[r²SCAN] BaPd3Si5 [Amm2, No. 38]: V/N = 18.8 Å³ per atom
[r²SCAN] AgCu2Ir [P4mm, No. 99]: V/N = 13.6 Å³ per atom
[r²SCAN+U] Ag3NiNbO5 [C2/m]: V/N = 13.4 Å³ per atom
[r²SCAN+U] Cu3NiO6 [R-3]: V/N = 9.6 Å³ per atom
[r²SCAN] La2ScNiPt2C4 [Pm]: V/N = 15.9 Å³ per atom
[r²SCAN] Fe3Sn4V3 [Cm, No. 8]: V/N = 17.8 Å³ per atom
[r²SCAN+rVV10] FeS6Sc2Ta [I-4m2, No. 119]: V/N = 20.2 Å³ per atom
[r²SCAN+U+rVV10] Cl12Ni2RuTi [P312, No. 149]: V/N = 22.4 Å³ per atom
[r²SCAN+rVV10] AgC2Sb [P2_1/m, No. 11]: V/N = 22.9 Å³ per atom
[r²SCAN+rVV10] CrRuTe3 [P2/m, No. 10]: V/N = 23.3 Å³ per atom
[r²SCAN+rVV10] tetragonal AsCuMn [P4/nmm, No. 129]: V/N = 14.8 Å³ per atom
[r²SCAN] HgMn5 [C2/m, No. 12]: V/N = 15.7 Å³ per atom
[r²SCAN] O8PoW2 [Fd-3m, No. 227]: V/N = 29.0 Å³ per atom
[GGA-PBEsol] MgN6Nb3ScV [P6_322, No. 182]: V/N = 10.0 Å³ per atom
[r²SCAN] As3Ca3Zr4 [C2/m, No. 12]: V/N = 23.5 Å³ per atom
[r²SCAN] MoN5W2 [Cm, No. 8]: V/N = 10.3 Å³ per atom
[r²SCAN] GaLaO2 [Cmcm, No. 63], nonmagnetic calculation: V/N = 17.9 Å³ per atom
[r²SCAN] As4BaCo2Nb2 [Imma, No. 74]: V/N = 22.4 Å³ per atom
[r²SCAN+rVV10] GaLaTe3 [P-1, No. 2]: V/N = 31.6 Å³ per atom
[r²SCAN] ScF3 [P3121]: V/N = 12.7 Å³ per atom; vs expt.: ScF3 (Pm-3m): volume 16.15 Å³/atom (300 K, diffraction)
[r²SCAN+rVV10] LaNbS4 [P-1, No. 2]: V/N = 21.6 Å³ per atom
[r²SCAN] Nd6O12Tc [R-3, No. 148]: V/N = 15.1 Å³ per atom
[r²SCAN] MgO6Os2 [Pbcn, No. 60]: V/N = 10.9 Å³ per atom
[r²SCAN] Au2Cu3Ti [P-1, No. 2]: V/N = 14.3 Å³ per atom